tetragonal Hf1 Mn2 Nb1 in P4/mmm by PET-OMat-S (machine-learned potential) => Voigt–Reuss–Hill shear modulus 65.97 GPa, E_VRH 175.3 GPa, single-crystal elastic constant C11 318.3 GPa, single-crystal elastic constant C12 96.80 GPa, single-crystal elastic constant C13 96.92 GPa, single-crystal elastic constant C33 315.1 GPa
triclinic Cd1 Mg3 Se6 Zn2 in P1 by DFT-PBEsol => Voigt–Reuss–Hill shear modulus 18.36 GPa, E_VRH 49.40 GPa, maximum zone-centre phonon frequency ω_max of the modelled cell 292.8 1/cm, enthalpy of mixing ΔH_mix from the Cc end members Mg2ZnSe3 and Cd2ZnSe3 0.068 meV/atom, νH 0.345, longitudinal sound velocity vl (polycrystalline) 4.228 km s⁻¹
tetragonal Na2 S4 Si1 Zn1 in I-4 by PET-OMAD-S (machine-learned potential) => Voigt–Reuss–Hill shear modulus 11.77 GPa, E_VRH 31.81 GPa, single-crystal elastic constant C11 79.49 GPa, single-crystal elastic constant C12 25.96 GPa, single-crystal elastic constant C13 32.01 GPa, single-crystal elastic constant C33 30.32 GPa
orthorhombic BaF2 in Pnma by PET-OMAD-S (machine-learned potential) => Voigt–Reuss–Hill shear modulus 16.84 GPa, E_VRH 45.89 GPa, νH 0.363, longitudinal sound velocity vl (polycrystalline) 3.762 km s⁻¹, vt (polycrystal) 1.747 km s⁻¹, Debye temperature from elastic wave velocities 225.2 K; vs experiment: BaF2 (cubic, Fm-3m): Young's modulus 65 GPa (polycrystal, 293 K), Poisson's ratio 0.31 (293 K, polycrystal average from single-crystal data), Debye temperature 282 K; BaF2 (fluorite, Fm-3m): longitudinal speed of sound 4.35 km/s (polycrystal), transverse speed of sound 2.284 km/s (298 K, Hill average, pulse superposition); BaF2 (phase not stated): shear modulus 26.1 GPa (195 K, Hill average of single-crystal elastic constants)
rhombohedral Mg6 O7 Zn1 in R-3m by PET-MAD-S 1.6 (machine-learned potential) => Voigt–Reuss–Hill shear modulus 120.2 GPa, E_VRH 289.5 GPa, single-crystal elastic constant C11 341.0 GPa, single-crystal elastic constant C12 80.73 GPa, single-crystal elastic constant C13 67.88 GPa, single-crystal elastic constant C33 352.7 GPa
trigonal Rb2 S4 Sc1 Y1 in P-3m1 by PET-OMat-S (machine-learned potential) => Voigt–Reuss–Hill shear modulus 26.81 GPa, E_VRH 67.01 GPa, single-crystal elastic constant C11 83.45 GPa, single-crystal elastic constant C12 28.49 GPa, single-crystal elastic constant C13 23.63 GPa, single-crystal elastic constant C33 83.49 GPa
tetragonal Al1 Cs2 F5 in P4/mmm by PET-MAD-S 1.6+D3(BJ) (machine-learned potential) => Voigt–Reuss–Hill shear modulus 18.10 GPa, E_VRH 45.82 GPa, single-crystal elastic constant C11 56.94 GPa, single-crystal elastic constant C12 6.74 GPa, single-crystal elastic constant C13 23.78 GPa, single-crystal elastic constant C33 86.55 GPa
CaMgYWO6 in Cm by SevenNet-0 (machine-learned potential) => Voigt–Reuss–Hill shear modulus 52.03 GPa, E_VRH 138.7 GPa, νH 0.332, longitudinal sound velocity vl (polycrystalline) 6.128 km s⁻¹, vt (polycrystal) 3.070 km s⁻¹, Debye temperature from elastic wave velocities 435.7 K
tetragonal B2 N1 P1 in I-42d by PET-OMAD-S (machine-learned potential) => Voigt–Reuss–Hill shear modulus 205.3 GPa, E_VRH 475.8 GPa, single-crystal elastic constant C11 471.9 GPa, single-crystal elastic constant C12 119.8 GPa, single-crystal elastic constant C13 116.4 GPa, single-crystal elastic constant C33 443.8 GPa
trigonal Ag1 Ca1 F6 Sc1 in P3 by PET-MAD-S 1.6 (machine-learned potential) => Voigt–Reuss–Hill shear modulus 41.66 GPa, E_VRH 110.5 GPa, single-crystal elastic constant C11 149.8 GPa, single-crystal elastic constant C12 75.79 GPa, single-crystal elastic constant C13 85.85 GPa, single-crystal elastic constant C33 162.9 GPa
trigonal ordered Cd0.5Hg0.25Zn0.25Te in P3m1 by Stillinger-Weber (force field) => Voigt–Reuss–Hill shear modulus 18.61 GPa, E_VRH 49.14 GPa, single-crystal elastic constant C11 75.05 GPa, single-crystal elastic constant C12 34.72 GPa, single-crystal elastic constant C13 30.00 GPa, single-crystal elastic constant C33 71.69 GPa
Ga2BiSbO8 in Immm by DFT-PBEsol => Voigt–Reuss–Hill shear modulus 84.33 GPa, E_VRH 218.9 GPa, νH 0.298, longitudinal sound velocity vl (polycrystalline) 6.332 km s⁻¹, vt (polycrystal) 3.399 km s⁻¹, Debye temperature from elastic wave velocities 503.0 K
tetragonal Al1 As1 B2 P2 in I-4m2 by PET-OMat-S (machine-learned potential) => Voigt–Reuss–Hill shear modulus 83.02 GPa, E_VRH 201.5 GPa, single-crystal elastic constant C11 229.6 GPa, single-crystal elastic constant C12 35.91 GPa, single-crystal elastic constant C13 73.01 GPa, single-crystal elastic constant C33 236.8 GPa
rhombohedral Mg1 O6 Sn1 Y2 in R-3 by SevenNet-0 (machine-learned potential) => Voigt–Reuss–Hill shear modulus 57.47 GPa, E_VRH 144.8 GPa, single-crystal elastic constant C11 223.9 GPa, single-crystal elastic constant C12 101.0 GPa, single-crystal elastic constant C13 46.83 GPa, single-crystal elastic constant C33 126.4 GPa
cinnabar-type HgSe in P3221 by PET-OMAD-S (machine-learned potential) => Voigt–Reuss–Hill shear modulus 13.46 GPa, E_VRH 34.98 GPa, single-crystal elastic constant C11 43.26 GPa, single-crystal elastic constant C12 14.32 GPa, single-crystal elastic constant C13 24.96 GPa, single-crystal elastic constant C33 54.75 GPa; vs experiment: HgSe (F-43m): shear modulus 14.8 GPa (isotropic average of measured elastic constants)
rhombohedral As2 In7 P2 Sb3 in R3m by DFT-PBEsol => Voigt–Reuss–Hill shear modulus 22.98 GPa, E_VRH 59.91 GPa, single-crystal elastic constant C11 84.64 GPa, single-crystal elastic constant C12 36.76 GPa, single-crystal elastic constant C13 29.95 GPa, single-crystal elastic constant C33 95.25 GPa
hexagonal ordered CsAgSe0.5Te0.5 in P-6m2 by DFT-PBEsol => Voigt–Reuss–Hill shear modulus 15.17 GPa, E_VRH 38.70 GPa, single-crystal elastic constant C11 66.84 GPa, single-crystal elastic constant C12 33.59 GPa, single-crystal elastic constant C13 11.97 GPa, single-crystal elastic constant C33 34.37 GPa
In6P2As3Sb in P-4m2 by PET-OMAD-S+D3(BJ) (machine-learned potential) => Voigt–Reuss–Hill shear modulus 24.33 GPa, E_VRH 64.20 GPa, single-crystal elastic constant C11 96.93 GPa, single-crystal elastic constant C12 31.00 GPa, single-crystal elastic constant C13 49.28 GPa, single-crystal elastic constant C33 79.81 GPa
monoclinic Ba2 S4 Si1 in P2_1/m by DFT-PBEsol => Voigt–Reuss–Hill shear modulus 18.36 GPa, E_VRH 46.36 GPa, maximum zone-centre phonon frequency ω_max of the modelled cell 528.6 1/cm, νH 0.263, longitudinal sound velocity vl (polycrystalline) 3.807 km s⁻¹, vt (polycrystal) 2.160 km s⁻¹
hexagonal Co2 Ir1 in P-6m2 by DFT-r2SCAN (remark: not the ground state; doubtful) => Voigt–Reuss–Hill shear modulus 109.7 GPa, E_VRH 289.0 GPa, single-crystal elastic constant C11 422.1 GPa, single-crystal elastic constant C12 227.5 GPa, single-crystal elastic constant C13 154.8 GPa, single-crystal elastic constant C33 456.6 GPa
Ag2CdGeSeSTe2 in Cm by MACE-MPA-0 (machine-learned potential) => Voigt–Reuss–Hill shear modulus 10.31 GPa, E_VRH 28.39 GPa, νH 0.377, longitudinal sound velocity vl (polycrystalline) 3.094 km s⁻¹, vt (polycrystal) 1.377 km s⁻¹, Debye temperature from elastic wave velocities 150.1 K
orthorhombic Ga1 In2 Ni3 Ti3 in Amm2 by MACE-MPA-0 (machine-learned potential) => Voigt–Reuss–Hill shear modulus 42.33 GPa, E_VRH 114.2 GPa, maximum zone-centre phonon frequency ω_max of the modelled cell 252.6 1/cm, enthalpy of mixing ΔH_mix from the P-62m end members TiNiGa and TiNiIn -3.996 meV/atom, νH 0.349, longitudinal sound velocity vl (polycrystalline) 4.965 km s⁻¹
triclinic Bi1 Ge2 O10 Sb3 in P1 by MACE-MPA-0 (machine-learned potential) => Voigt–Reuss–Hill shear modulus 18.89 GPa, E_VRH 48.11 GPa, maximum zone-centre phonon frequency ω_max of the modelled cell 781.9 1/cm, νH 0.273, longitudinal sound velocity vl (polycrystalline) 3.219 km s⁻¹, vt (polycrystal) 1.798 km s⁻¹
tetragonal Nb1 Pt6 Ti1 in P4/mmm by PET-MAD-S 1.6 (machine-learned potential) => Voigt–Reuss–Hill shear modulus 115.4 GPa, E_VRH 291.3 GPa, single-crystal elastic constant C11 350.4 GPa, single-crystal elastic constant C12 132.4 GPa, single-crystal elastic constant C13 130.5 GPa, single-crystal elastic constant C33 347.7 GPa